Computed values

GGA-PBEsol predicts that Ag2 Pb1 S3 in Cmc2₁ (remark: without LO-TO splitting) has a highest zone-center phonon of 294 cm⁻¹.

LDA gives CdI2-type germanium(II) iodide in P3̄m1 (+0.75% (0001) biaxial strain) (remark: without LO-TO splitting) a highest zone-center phonon of 177 cm⁻¹.

PET-OMat-S (machine-learned potential) gives MgO in P3m1 (remark: without LO-TO splitting) a highest zone-center phonon of 649 cm⁻¹. Measurements on MgO (rocksalt, Fm-3m) find a highest zone-centre phonon of 396.5 cm⁻¹ (single crystal, 295 K, infrared reflectance).

PET-OMAD-S (machine-learned potential) predicts that NbRh5 in Cmmm (+1.2% biaxial strain in the (001) plane) (remark: without LO-TO splitting) has a highest zone-center phonon of 232 cm⁻¹.

GGA-PBEsol predicts that Co2 Ge1 Ni2 Pb1 in P4mm (remark: without LO-TO splitting) has a highest zone-center phonon of 308 cm⁻¹.

SevenNet-0 (machine-learned potential) gives V3PtN in Pm-3m (remark: without LO-TO splitting) a highest zone-center phonon of 443 cm⁻¹.

PET-OMat-S (machine-learned potential) predicts that Ge2 S1 Se3 in C2 (remark: without LO-TO splitting) has a highest zone-center phonon of 346 cm⁻¹.

PET-MAD-S 1.6 (machine-learned potential) predicts that As2 In5 P1 Sb2 in Imm2 (remark: without LO-TO splitting) has a highest zone-center phonon of 304 cm⁻¹.

MACE-MPA-0 (machine-learned potential) predicts that MnCo5Sb in P4/mmm (remark: without LO-TO splitting) has a highest zone-center phonon of 211 cm⁻¹.

PET-MAD-S 1.6 (machine-learned potential) predicts that Mg3HgO4 in C2/m (remark: without LO-TO splitting) has a highest zone-center phonon of 544 cm⁻¹.

PET-OMat-S (machine-learned potential) predicts that HgCd3Se4 in P-43m (remark: without LO-TO splitting) has a highest zone-center phonon of 167 cm⁻¹.

r2SCAN+D4 gives zinc-blende ZnS (-1% uniaxial strain parallel to [001]) (remark: without LO-TO splitting) a highest zone-center phonon of 280 cm⁻¹. As measured, unstrained ZnS (F-43m) has a highest zone-centre phonon of 277 cm⁻¹ (Raman scattering at room temperature).